Compound & Space group & Case & Theory & Remark & Result & expt. \\
\hline
Cu2MgSSiTe3 & Pc, no. 7 & - & mBJ & doubtful & hole effective mass mh* harmonically averaged over directions 0.707 m_e & - \\
Al7Ir5 & P3m1, no. 156 & - & SevenNet-0 (machine-learned potential) & without LO-TO splitting & ω_max(Γ) 528 1/cm & - \\
O8Sr2Zr3 & C2/m, no. 12 & at 4 GPa & HSE06 & - & computed Eg 5.58 eV & - \\
CaMgO8Ti4 & Amm2, no. 38 & - & r2SCAN+D3(BJ) & - & volume 10.1 Å³/atom & - \\
AlMg2N4Sb & Pmn21, no. 31 & - & HSE06 & - & computed Eg 3.14 eV & - \\
BGa5InP7 & R3m, no. 160 & - & evGW0@r2SCAN & - & computed smallest direct gap 0.882 eV & - \\
CsGaCdCl6 & P312 & - & MS2 & - & computed smallest direct gap 4.095 eV & - \\
ZrWGe & P4/nmm & - & PBEsol & - & formation enthalpy -0.49 eV per atom & - \\
Br3Cd3Sb & Pm, no. 6 & - & r2SCAN & - & volume 36.4 Å³/atom & - \\
CdCs4MgSi2 & C2/m, no. 12 & - & PET-MAD-S 1.6+D3(BJ) (machine-learned potential) & - & volume 40.3 Å³/atom & - \\
CuTlS2 & P-4m2 & - & PBEsol+D3(BJ) & - & Hill-averaged shear modulus GH 21.22 GPa; E_VRH 58.14 GPa; elastic modulus C11 112.5 GPa; elastic modulus C12 45.02 GPa; elastic modulus C13 66.10 GPa; elastic modulus C33 91.11 GPa & - \\
Nb3ReSn4W4 & Amm2, no. 38 & - & r2SCAN+rVV10 & - & DOS within ~0.4 eV of EF 0.512 states/eV per atom & - \\
CdZn5Se4Te2 & P31m & +1.6% biaxial strain in the (0001) plane, other dimensions held & PBEsol & - & average electron effective mass 0.08 m_e & - \\
NiPtTa6 & Pm-3, no. 200 & - & MS-PBEl & doubtful: it includes the strain energy of another functional's geometry & formation enthalpy -0.28 eV per atom & - \\
O6SbSr2Ta & R-3, no. 148 & at 6 GPa & r2SCAN & - & cell parameter a 5.887 Å; c-axis length 13.80 Å; volumetric mass density 6.901 g/cm3; mean distance to the closest neighbouring atom 2.104 Å; mean bond length between the Sr site and its 9 nearest neighbours 2.756 Å & - \\
AgCo & R-3m, no. 166 & -0.8% biaxial strain in the (0001) plane & LDA & - & DOS within ~0.2 eV of EF 1.186 states/eV per atom; average band velocity magnitude at EF 3.110 10⁵ m/s; spin polarization ratio near the Fermi energy -73.89 %; largest atomic spin magnetic moment 1.624 μ_B; atomic orbital magnetic moment (most magnetic element) 0.082 μ_B; strain energy Es 1.874 meV per atom & - \\
CsHgN3O6 & R3 & -3% biaxial strain in the (0001) plane & TASK & - & average electron effective mass 0.40 m_e & - \\
Cl6NiSb & R-3, no. 148 & at 3 GPa & LDA & - & net magnetic moment μ 0.12 μ_B/atom & - \\
CoScSi2Ta & C2/m, no. 12 & -1% biaxial strain in the (010) plane & PBEsol & - & computed Eg 0.00 eV & - \\
CaF6Mn & Fm-3m, no. 225 & - & vdW-DF-C09 & - & volume 16.5 Å³/atom & - \\
O6Pb3W & Fm-3m, no. 225 & at 1.5 GPa & r2SCAN & - & computed Eg 0.47 eV & - \\
AgAu4Sn & F-43m, no. 216 & - & HSE12s & - & DOS within ~0.2 eV of EF 0.417 states/eV per atom & - \\
AlAsIn5P7 & R3m, no. 160 & -2% biaxial strain in the (0001) plane & OFR2 & - & DOS within ~0.4 eV of EF 0.174 states/eV per atom & - \\
CaY2Pt3 & P4/mmm & - & N12 & - & formation enthalpy -1.00 eV per atom & - \\
B4C2Co3RhY2 & C222, no. 21 & - & PBEsol & - & volume 10.8 Å³/atom & - \\
Ba2BiBr & R-3m, no. 166 & - & PBEsol & - & minimum optical phonon frequency ω_min at the Γ point (imaginary modes negative) 62.05 1/cm & - \\
AlB2-type TaB2 & P6/mmm & on the lattice of MoB2 & r2SCAN & - & bulk elastic modulus 371 GPa & TaB2 (AlB2-type hexagonal, P6/mmm): bulk modulus = 336.3 GPa (powder, equation of state from high-pressure X-ray diffraction) \\
W2Zr & P63/mmc, no. 194 & on the lattice of TiW2 & PBEsol & - & elastic modulus C33 433.1 GPa; elastic modulus C44 77.06 GPa; polycrystalline Poisson's ratio ν (Hill average) 0.352; vL (polycrystal) 5.309 km s⁻¹; S-wave velocity of the polycrystalline material 2.537 km s⁻¹; ΘD (elastic) 331.0 K & - \\
Hg2MgTe3 & P-3m1, no. 164 & - & LDA & - & DOS within ~0.2 eV of EF 0.553 states/eV per atom & - \\
Mo2Si2TiZr & Pmn21, no. 31 & - & PBEsol & - & ΘD (elastic) 519.9 K & - \\
FNa3S & Pm-3m, no. 221 & - & TM & - & median optical transition energy 6.521 eV & - \\
AsAu3Ba6Sb2 & C2/m, no. 12 & C2/m order & r2SCAN & doubtful & hole effective mass mh* harmonically averaged over directions 0.224 m_e & - \\